Computed values

MgTe (magnesium telluride), (101̄0)-oriented film, approximately 7 Å thick, with S on the outermost Te sites by HSE06 → conduction band minimum below the vacuum level 3.70 eV
Mg₂AsCl(112̄0) surface (space group R3m), film 4.4 angstroms in thickness by LAK → conduction band minimum below the vacuum level 3.54 eV
ScGaO3 (space group C2/m), (001) surface, 11.7 Å film by PBE → conduction band minimum below the vacuum level 4.11 eV
SiO₂ (silicon dioxide), (110)-oriented film, approximately 11 Å thick, with S on the outermost O sites by r²SCAN → conduction band minimum below the vacuum level 3.85 eV
B1 lead(II) telluride(001) surface, film 12.9 angstroms in thickness by HSE06 → conduction band minimum below the vacuum level 3.34 eV [measured: PbTe (Fm-3m): electron affinity = 4.6 eV (photoemission)]
GeSiO4 (space group Cmmm), (100) surface, 12.3 Å film by r²SCAN → conduction band minimum below the vacuum level 4.70 eV
PbAl₂HfO₆(112̄0) surface (space group P3̄m1), film 5.2 angstroms in thickness by PBE → conduction band minimum below the vacuum level 2.72 eV
Li₂AgCl₃(010) surface (space group Immm), film 13.1 angstroms in thickness by HSE06 → conduction band minimum below the vacuum level 2.20 eV
ZnGeN₂ (zinc germanium dinitride) (space group R3m), (112̄0) face, film 9.7 angstroms in thickness by rSCAN → conduction band minimum below the vacuum level 5.20 eV
3R-copper(I) gallium oxide(112̄0) surface, film 7.4 angstroms in thickness by B3LYP+D3(BJ) → conduction band minimum below the vacuum level 3.23 eV
Cs₂PdF₆(110) surface (space group Fm3̄m), film 9.5 angstroms in thickness by PBE → conduction band minimum below the vacuum level 5.08 eV
In₂GaSb₂As(010) surface (space group Cm), film 6.7 angstroms in thickness by PBEsol → conduction band minimum below the vacuum level 4.33 eV